Calculated properties

Calculations on ZrTiGeSi3 [C2] with PET-OMat-S (machine-learned potential) yield an E$_f$ of -0.49 eV per atom.
With GGA-PBE, we obtain for Ni3Ga2Sn2 [Cm] (+2% uniaxial strain along [100]) a mean atomic volume of 16.6 Å³ per atom.
Calculations on W$_2$MoS$_5$Se [Cm, monoclinic] with PBE+D3(BJ) yield a smallest first-neighbour distance of tungsten of 2.393 Å and a largest W–ligand distance in the first coordination shell of 2.528 Å.
Calculations on lutetium tantalate [P$\bar{4}$m2, tetragonal] with GGA-PBE (remark: doubtful: it includes the strain energy of another functional's geometry) yield an E$_f$ of -2.95 eV per atom.
With rev-vdW-DF2, we obtain for a sheet of Hf2VS6 a net spin moment of 0.11 Bohr magnetons per atom.
With PET-OMat-S (machine-learned potential), we obtain for ordered HgS$_{0.5}$Se$_{0.5}$ [P3m1, trigonal] (+2% uniaxial deformation along [0001]) an elastic strain energy of 2.071 meV atom⁻¹ and a σ (uniaxial, tension positive) of 1.150 GPa.
With GGA-PBEsol, we obtain for the lithium titanium tungsten oxide Li$_2$TiWO$_6$ [R3, rhombohedral] a second-order elastic constant C$_{13}$ of 25.57 GPa, a second-order elastic constant C$_{33}$ of 132.4 GPa, a second-order elastic constant C$_{44}$ of 25.00 GPa, a Poisson's ratio (Hill) of 0.293, a longitudinal sound speed in the polycrystalline material of 5.318 km s⁻¹ and a polycrystalline shear wave velocity of 2.878 km s⁻¹.
Calculations on the Sr-In compound SrIn$_4$ [I4/mmm, tetragonal] with GGA-PBE (remark: doubtful) yield an electronic density of states near the Fermi level (within about 0.2 eV) of 0.270 states/eV per atom.
With LAK, we obtain for aluminum niobate [P$\bar{4}$m2, tetragonal] (remark: doubtful) an effective mass of electrons of 0.78 m_e.
Calculations on anti-NiAs-type niobium nitride (optimized from the NiAs prototype) with WC yield an electronic density of states near the Fermi level (within about 0.2 eV) of 0.304 states/eV per atom and a ⟨v$_F$⟩ of 4.631 10⁵ m/s.
Calculations on manganese(II) bromide [C2/m, monoclinic] (at a pressure of 1.5 GPa) with rev-vdW-DF2 yield a lattice parameter a of 6.538 Å, a cell parameter along the b axis of 3.776 Å, a c lattice constant of 6.005 Å, a ρ$_{calc}$ of 4.811 g/cc, a mean distance to the closest neighbouring atom of 2.653 Å and a smallest first-neighbour distance of manganese of 2.653 Å. As measured, MnBr2 (CdI2 type, P-3m1) at ambient pressure has a density of 4.385 g/cm³ (298 K, pycnometry in toluene).
Calculations on ordered PtGe$_{0.5}$Si$_{0.5}$ [Pmc2$_1$, orthorhombic] ([100] axis strained by +1.6%, remaining dimensions unchanged) with GGA-PBEsol yield a mean distance to the closest neighbouring atom of 2.443 Å, a smallest first-neighbour distance of platinum of 2.402 Å and a largest Pt–ligand distance in the first coordination shell of 2.962 Å.
Calculations on CuAu-ordered InGaP2 [P-4m2] with PBE0@PBE yield a calculated bandgap of 2.43 eV. Experimentally, Ga0.5In0.5P (alloy, F-43m) has a band gap of 1.92 eV (298 K, totally disordered alloy, near 1:1 Ga:In).
With PBE+D3(BJ), we obtain for ordered Hf$_{0.75}$Zr$_{0.25}$Se$_2$ [C2/m, monoclinic] ((100) plane strained biaxially by -1.6%) a largest Se–ligand distance in the first coordination shell of 2.672 Å and a lattice strain Δd/d$_0$ of the (100) planes of 0.588 %.
Calculations on half-Heusler YNiBi ((001) plane strained biaxially by +1.5%) with PET-OMAD-S (machine-learned potential) (remark: without LO-TO splitting) yield a top zone-centre optical mode of 183 1/cm.
With GGA-PBEsol, we obtain for the Mg-Y-Ni-Ag compound MgY$_2$NiAg [Cmmm, orthorhombic] ((100) plane strained biaxially by +4.5%) a lattice parameter a of 10.27 Å, a cell parameter along the b axis of 11.64 Å, a c lattice constant of 3.771 Å, a ρ$_{calc}$ of 5.429 g/cc, a mean distance to the closest neighbouring atom of 2.781 Å and a smallest first-neighbour distance of nickel of 2.457 Å.
Calculations on ordered ZnS$_{0.5}$Se$_{0.5}$ [R3m, rhombohedral] with GGA-PBE yield a mean atomic volume of 21.8 Å³ per atom.
With SevenNet-0+D3(BJ) (machine-learned potential), we obtain for potassium carbonate [P6$_3$/mmc, hexagonal] a mean atomic volume of 16.5 Å³ per atom. In the lab, K2CO3 (P21/c) shows a volume of 15.71 Å³/atom (diffraction).
Calculations on tantalum phosphide [I4$_1$md, tetragonal] with r²SCAN yield a mean atomic volume of 15.8 Å³ per atom.
With PET-MAD-S 1.6 (machine-learned potential), we obtain for W$_3$GeSi$_5$ [Cm, monoclinic] a lowest q = 0 optical phonon frequency ν$_{opt}$ (minus sign if imaginary) of 122.6 1/cm.
With r2SCAN+D3(BJ), we obtain for ordered In$_{0.5}$Ga$_{0.5}$Se [P$\bar{6}$m2, hexagonal] an effective mass of electrons of 0.12 m_e.
Calculations on yttrium orthoaluminate [R$\bar{3}$c, rhombohedral] (ε$_{biax}$ = +3% in the (0001) plane, all other strains zero) with GGA-PBE yield a mean distance to the closest neighbouring atom of 2.020 Å, a smallest first-neighbour distance of yttrium of 2.283 Å and a largest Y–ligand distance in the first coordination shell of 2.283 Å.
With r²SCAN, we obtain for InGa$_2$PAs$_2$ [P3m1, trigonal] a compression modulus of 69 GPa.
With PET-OMat-S (machine-learned potential), we obtain for ordered NiGe$_{0.5}$Si$_{0.5}$ [Pmn2$_1$, orthorhombic] ((010) plane strained biaxially by +2%) a mean atomic volume of 13.1 Å³ per atom.
With LDA, we obtain for Ga2AlN3 [C2/c] a calculated smallest valence-to-conduction band gap at the same k-point of 1.246 eV. When Ga2AlN3 (alloy, P63mc) is measured, the band gap is 4.09 eV (film, photoluminescence peak).
Calculations on PbMgS2 [R3m] (at 3 GPa) with rev-vdW-DF2 yield a lattice parameter a of 3.981 Å, a c lattice constant of 23.03 Å, a ρ$_{calc}$ of 4.659 g/cc, a mean distance to the closest neighbouring atom of 2.499 Å, a smallest first-neighbour distance of lead of 2.726 Å and a largest Pb–ligand distance in the first coordination shell of 2.726 Å.
Calculations on ZnPbPAs [P3m1, trigonal] with HSEsol yield a calculated bandgap of 0.00 eV.
Calculations on ordered In$_{0.5}$Ga$_{0.5}$P$_{0.5}$Sb$_{0.5}$ [Pmm2, orthorhombic] ((010) plane strained biaxially by -1.6%) with PET-MAD-S 1.6 (machine-learned potential) yield an elastic strain energy of 4.900 meV atom⁻¹ and an average of the two in-plane principal stresses (tension taken as positive) of -1.845 GPa.
With LDA, we obtain for rock-salt yttrium antimonide [Fm$\bar{3}$m, cubic] (at a pressure of 4.5 GPa) an electronic density of states near the Fermi level (within about 0.2 eV) of 0.148 states/eV per atom.
With GFN1-xTB (tight binding), we obtain for orthorhombic ReMo<sub>3</sub>S<sub>8</sub> [Pmm2, No. 25] (+1.5% [010] uniaxial strain) (remark: doubtful: it relaxed to a cell whose proportions differ from the given one's by over 8%) a mean atomic volume of 18.0 Å³ per atom.
Calculations on the hafnium tin selenide HfSnSe$_4$ [C2/m, monoclinic] (ε$_{biax}$ = +3.6% in the (100) plane, all other strains zero) with PBE+D3(BJ) yield a calculated smallest valence-to-conduction band gap at the same k-point of 0.530 eV.
With PBE0@PBE, we obtain for a 2D slab of gallium(II) sulfide (uniaxial strain of +3% in the sheet plane, transverse to the shortest primitive vector) a calculated bandgap of 3.62 eV.